Calculated properties

| Crystal | Symmetry | Case | Method | Remark | Result | measured |
|---|---|---|---|---|---|---|
| SrSO3 (strontium sulfite) | P2_1/m | - | LAK | doubtful: it includes the strain energy of another functional's geometry | E_f -2.45 eV atom⁻¹ | SrSO3 (phase not stated): formation enthalpy -1177 kJ/mol (298 K) |
| KAg2PS4 | I222 | - | MACE-MPA-0 (machine-learned potential) | - | cell volume per atom 23.4 Å^3/atom | KAg2PS4 (I-42m): volume 22.56 Å³/atom (diffraction) |
| InGa5Te6 | Cm | 2D form, number of layers: 1 | r2SCAN+D3(BJ) | - | cleavage energy 0.24 J/m^2 | - |
| In5P2AsSb2 | Cm | (010) surface, 4.4 Å film | PBEsol | - | EA 3.64 eV | - |
| CoGe2 (cobalt digermanide) | P-3m1 | (10-10) surface, slab thickness = 10.5 Å | PBE | - | E_surf 0.48 J/m^2 | - |
| NiRu | P4/mmm | (110) surface, slab thickness = 9.0 Å | vdW-DF-cx | doubtful: it includes the strain energy of another functional's geometry | E_surf 3.11 J/m^2 | - |
| FeCo2Pd3 | Cm | - | WC | - | DOS within ~0.4 eV of EF 0.939 states/eV per atom; electron spin polarization in an energy window around EF -68.50 %; largest local magnetic moment (spin contribution) 2.904 μB | - |
| ordered W0.25Mo0.75S2 | Pmm2 | - | LDA | - | harmonic mean of the directional hole effective masses 0.733 m₀ | - |
| ordered Ge0.5Si0.5O2 | Pmn2_1 | (100) surface, slab thickness = 7.0 Å | PBE | - | ionization energy 6.82 eV | - |
| TaNbC2 | P-6m2 | W substituting for Ta, 1 in 8 | PBEsol | - | DOS within ~0.4 eV of EF 0.400 states/eV per atom | - |
| ordered MoP0.5As1.5 | Cm | Si substitutional on P (Si(P)), 1-in-6 replacement | PBEsol | - | DOS within ~0.4 eV of EF 0.339 states/eV per atom | - |
| ZnHgSeTe | R3m | neutral Hg interstitial, 28-atom cell, from the pure elements | revPBE+D3(BJ) | doubtful: it includes the strain energy of another functional's geometry | ΔEf 1.26 eV | - |